Computed values

| Crystal | Symmetry | Case | Method | Remark | Result | measured |
|---|---|---|---|---|---|---|
| orthorhombic Ti2NBr | Pmm2 | +1.5% biaxial strain in the (001) plane, other dimensions held | MACE-MPA-0 (machine-learned potential) | - | strain-induced change in total energy 3.757 meV atom⁻¹; average in-plane normal stress (+ tensile, − compressive) 2.672 GPa | - |
| tetragonal BaTiO3 | P4mm | +3% biaxial strain in the (110) plane | GGA-PBE | - | mean atomic volume 14.1 Å³ per atom | unstrained BaTiO3 (P4mm): volume = 12.81 Å³/atom (298 K, diffraction) |
| rhombohedral Sn4SiGe5 | R3m | - | rSCAN | - | density of states within about 0.2 eV of the Fermi energy 0.079 states/eV per atom | - |
| FeB-type TiSi | - | - | LDA | - | a 6.407 Å; b 3.597 Å; c 4.931 Å; theoretical density 4.438 g/cm³; average nearest-neighbor distance ⟨dNN⟩ 2.453 Å; min. Ti–1NN distance 2.525 Å | a = 6.55, b = 3.64, c = 4.99 Å (published cell of synthetic TiSi, on the paper's own axes), density = 4.21 g/cm³ (X-ray) |
| rhombohedral SiC | R-3m | - | GFN1-xTB (tight binding) | without LO-TO splitting | ω_max(Γ) 835 cm^-1 | SiC (3-layer polytype, F-43m): highest zone-centre phonon = 795 cm⁻¹ (Raman) |
| TiTaO4 | P-421m | -0.75% biaxial strain in the (001) plane | GGA-PBEsol | - | density of states within about 0.4 eV of the Fermi energy 0.525 states/eV per atom; near-EF spin polarization 41.92 %; maximum spin magnetic moment on a single atom 0.515 μ_B; strain-induced change in total energy 1.570 meV atom⁻¹; average in-plane normal stress (+ tensile, − compressive) -2.792 GPa | - |
| TiLi2Al | Fm-3m | - | GGA-PBEsol | - | density of states within about 0.2 eV of the Fermi energy 0.576 states/eV per atom; Fermi-surface average of vF 3.346 10⁵ m/s; shear modulus (VRH average) 49.50 GPa; Young's modulus (Voigt–Reuss–Hill average) 117.3 GPa; C11 96.02 GPa; C12 45.02 GPa | - |
| tetragonal BaSrHf2O6 | P4/mmm | - | HSE06@PBE | - | theoretical min. direct gap 5.531 eV | - |
| diamond-cubic Ge | - | - | GGA-PBE | - | shear modulus (VRH average) 44.70 GPa; Young's modulus (Voigt–Reuss–Hill average) 107.2 GPa; C11 104.2 GPa; C12 37.05 GPa; C44 54.15 GPa; Poisson's ratio (Hill) 0.199 | shear modulus = 56.4 GPa (treated as isotropic solid), Young's modulus = 133 GPa (polycrystal, 298 K), C11 = 128.8 GPa (300 K), C12 = 47.9 GPa (single crystal, 293 K, ultrasonic), C44 = 66.7 GPa (cubic, single crystal), Poisson's ratio = 0.28 |
| wurtzite CuBr | - | - | GGA-PBE | - | mean atomic volume 23.4 Å³ per atom | volume = 23.77 Å³/atom (diffraction) |
| cubic NaAg3I4 | P-43m | - | GFN1-xTB (tight binding) | - | mean atomic volume 36.9 Å³ per atom | - |
| defect chalcopyrite CdGa2Se4 | I-4 | +2% biaxial strain in the (110) plane, other dimensions held | r²SCAN | - | me* 0.16 m_e | unstrained CdGa2Se4 (I-4): electron mass = 0.14 m_e (single crystal, 13 K, analysis of measured exciton spectra) |
| rhombohedral ZnPbPAs | R3m | - | GGA-PBE | - | mean atomic volume 26.2 Å³ per atom | - |
| 2H-GaP | - | - | LDA | - | me* 0.17 m_e | GaP (F-43m): electron mass = 0.25 m_e (n-type, cyclotron mass, B along [100], pulsed-field cyclotron resonance) |
| hexagonal InGaO3 | P63/mmc | - | GGA-PBEsol | - | mean atomic volume 11.7 Å³ per atom | volume = 11.42 Å³/atom (diffraction) |
| Gd2Au2Cd | P4/mbm | - | PBE+U | - | net magnetization 3.05 μB per atom | - |
| trigonal Hf3Si3N8 | P31c | on the lattice of Ge3Si3N8 | r²SCAN | - | average nearest-neighbor distance ⟨dNN⟩ 1.752 Å; average Hf-site bond length (4 nearest neighbors) 2.000 Å | - |
| In2AsP | P-4m2 | +2.4% biaxial strain in the (001) plane | LDA | - | strain-induced change in total energy 7.644 meV atom⁻¹; average in-plane normal stress (+ tensile, − compressive) 1.909 GPa | - |
| rhombohedral HgZnSSe | R3m | +2% biaxial strain in the (0001) plane | Stillinger-Weber (force field) | - | strain-induced change in total energy 6.872 meV atom⁻¹; average in-plane normal stress (+ tensile, − compressive) 2.328 GPa | - |
| rhombohedral SiC3 | R3m | - | WC | - | theoretical bandgap energy 1.38 eV | - |
| hexagonal NbMo3N4 | P-6m2 | - | GGA-PBEsol | - | density of states within about 0.2 eV of the Fermi energy 0.338 states/eV per atom; shear modulus (VRH average) 235.4 GPa; Young's modulus (Voigt–Reuss–Hill average) 582.4 GPa; C11 630.2 GPa; C12 202.4 GPa; C13 223.0 GPa | - |
| orthorhombic K5PS4Cl2 | Amm2 | - | GGA-PBE | - | theoretical min. direct gap 2.868 eV | - |
| orthorhombic Ta2NbWO8 | Imm2 | - | GGA-PBEsol | - | longest O bond length in the first coordination shell 2.129 Å | - |
| BiSbSeTe2 | - | freestanding sheet, +3.2% uniaxial strain in its plane, at right angles to a shortest lattice vector, other dimensions held | GGA-PBE | - | harmonic mean of the directional hole effective masses 0.528 m_e; strain-induced change in total energy 6.039 meV atom⁻¹; σ2D (uniaxial, tensile positive) 1.883 N/m | - |
| orthorhombic Ga2BP3 | Imm2 | - | GGA-PBEsol | - | me* 0.33 m_e | - |
| ScAlAs2 | R3m | - | GGA-PBE | - | ΔEf -0.63 eV atom⁻¹ | - |
| orthorhombic Cr2OTeI2 | Pmm2 | - | GGA-PBEsol | - | density of states within about 0.2 eV of the Fermi energy 0.542 states/eV per atom; near-EF spin polarization 88.66 %; maximum spin magnetic moment on a single atom 3.780 μ_B | - |
| monoclinic Co2Pd2SiGe | Pm | - | GGA-PBE | - | theoretical density 9.068 g/cm³; average nearest-neighbor distance ⟨dNN⟩ 2.354 Å; a 5.672 Å; b 3.786 Å; c 7.357 Å; angle β between the conventional lattice vectors a and c 90.16 ° | - |
| monoclinic CoGe | - | +2.4% biaxial strain in the (001) plane | GGA-PBE | - | density of states within about 0.2 eV of the Fermi energy 0.597 states/eV per atom | - |
| orthorhombic RhCu | Pmma | -2.4% uniaxial strain along [010] | GGA-PBEsol | - | density of states within about 0.2 eV of the Fermi energy 1.352 states/eV per atom; Fermi-surface average of vF 2.506 10⁵ m/s; near-EF spin polarization -5.68 %; maximum spin magnetic moment on a single atom 0.548 μ_B | - |
| rock-salt SnTe | Fm-3m | -1% biaxial strain in the (001) plane | GGA-PBEsol | without LO-TO splitting | ω_max(Γ) 48 cm^-1 | unstrained SnTe (rock salt, Fm-3m): zone-centre TO phonon = 3.2 meV, or 25.8 cm⁻¹ (4 K) |
| trigonal In3AlGa2P6 | P31m | -2% biaxial strain in the (0001) plane | HSE06@PBE | - | theoretical bandgap energy 1.81 eV | - |